When Pt2Mo-type VNi$_{2}$ (+4.5% [010]/[100] shear strain) is calculated with WC, the average DOS within approximately ±0.2 eV of the Fermi level is 0.852 states/eV per atom, the avg. Fermi velocity v$_{F}$ is 3.484 10⁵ m/s, the strain energy is 10.42 meV atom⁻¹ and the shear stress σ$_{s}$ is 6.686 GPa.
We ran PBEsol on Pt$_{4}$CoNiCu$_{8}$ (P2/m, no. 10) and found that its unit-cell parameter a is 4.568 angstrom, its unit cell dimension b is 2.640 angstrom, its c-axis lattice parameter is 14.65 angstrom, its volumetric mass density is 13.29 g/cc, its mean nearest-neighbor separation is 2.526 angstrom and its conventional-cell β is 96.06 °.
When CeY$_{3}$Rh$_{4}$P$_{4}$ (C2, no. 5) (biaxially strained by +2% in the (001) plane, cell otherwise fixed) is calculated with r2SCAN, the strain energy is 14.60 meV atom⁻¹ and the half-trace of the in-plane stress tensor (compression negative) is 5.981 GPa.
When Hg$_{4}$SrAs$_{2}$ (R$\bar{3}$m, no. 166) (-2.4% axial strain in the [11$\bar{2}$0] direction) is calculated with r2SCAN, the atomic volume is 25.5 Å^3/atom.
We ran HISS on ZrNb (Pmm2, no. 25) and found that its atomic volume is 20.6 Å^3/atom.
We ran r2SCAN+rVV10 on TiRe$_{2}$S$_{4}$Se$_{2}$ (P3m1, no. 156) (P = 2 GPa) and found that its average DOS within approximately ±0.2 eV of the Fermi level is 0.573 states/eV per atom.
When Fr$_{2}$NaLiSe$_{2}$ (P$\bar{4}$m2, no. 115) (-3% axial strain in the [100] direction) is calculated with PBEsol, the threshold energy for strong absorption (10 per micrometer) is 3.164 eV, the reflectivity at 589 nm is 19.82 %, the n(589 nm) is 2.594, the extinction coefficient κ (λ = 589 nm) is 0.153, the n(193 nm) is 1.389 and the extinction coefficient κ (λ = 193 nm) is 1.432.
In the lab, GaP (F-43m) shows a bulk modulus of 88.7 GPa. When rock-salt gallium(III) phosphide (Fm$\bar{3}$m, no. 225) is calculated with GFN1-xTB (tight binding), the bulk modulus K is 81 GPa.
We ran PBEsol on HgMg$_{7}$S$_{6}$Se$_{2}$ (P3m1, no. 156) and found that its elastic modulus C$_{33}$ is 89.94 GPa, its elastic modulus C$_{44}$ is 14.26 GPa, its ν$_{VRH}$ is 0.363, its longitudinal sound speed in the polycrystalline material is 4.973 km s⁻¹, its shear sound speed (polycrystalline) is 2.307 km s⁻¹ and its Debye temperature derived from elastic moduli is 269.1 K.
We ran MVS on SbN$_{9}$ (R$\bar{3}$, no. 148) and found that its electron effective mass is 1.52 m_0.
When WHf3S4Se4 (R3m) is calculated with AM05, the average DOS within approximately ±0.4 eV of the Fermi level is 0.380 states/eV per atom.
When SrAgAs (I41md) is calculated with r2SCAN, the bulk modulus K is 56 GPa.